Simulation summary

Compound	Space group	System	experiment	Method	Result
tantalum(V) oxide (Ta<sub>2</sub>O<sub>5</sub>)	Pmma, No. 51	-	Ta2O5 (Pmmm): volume 12.73 Å³/atom (diffraction)	PET-OMat-S (machine-learned potential)	V/N 12.8 Å^3/atom
tritantalum pentanitride (Ta<sub>3</sub>N<sub>5</sub>)	Cmcm, No. 63	ε<sub>biax</sub> = +1% in the (100) plane, all other strains zero	-	PBEsol	average electron effective mass 0.40 mₑ
Pd<sub>4</sub>NiAuIn<sub>6</sub>	I4/mmm, No. 139	-	-	r²SCAN	D<sub>calc</sub> 10.83 g/cc; mean nearest-neighbour distance 2.791 Å; a-axis lattice constant 4.651 Å; lattice parameter c 19.42 Å; average distance from the Au site to its 8 nearest neighbors 2.836 Å
VHf2NbO8	Cmm2	-	-	PBEsol	enthalpy of formation -3.08 eV atom⁻¹
Al5InP2As4	P3m1	-1% uniaxial strain along [1-100]	-	PET-OMAD-S (machine-learned potential)	total energy per atom referenced to zero strain 0.670 meV/atom; σ (uniaxial, tension positive) -0.935 GPa
scheelite yttrium orthoniobate	-	under 6 GPa pressure	YNbO4 (fergusonite, tetragonal, I41/a) at ambient pressure: density 5.7 g/cm³ (natural mineral); YNbO4 (scheelite, I41/a) at ambient pressure: a = 5.16, c = 10.91 Å	r²SCAN	a-axis lattice constant 5.143 Å; lattice parameter c 10.78 Å; D<sub>calc</sub> 5.726 g/cc; mean nearest-neighbour distance 1.943 Å; shortest O–X distance (X in the first shell) 1.870 Å; maximum distance from O to its first-shell neighbors 1.870 Å
HfSnSe<sub>4</sub>	P-3m1, No. 164	ε<sub>biax</sub> = +2% in the (0001) plane, all other strains zero	-	optB88-vdW	lowest zone-center optical phonon frequency (negative if imaginary) 15.61 1/cm
RuPt<sub>4</sub>NiAl<sub>4</sub>	Amm2, No. 38	-	-	BEEF-vdW	V/N 15.2 Å^3/atom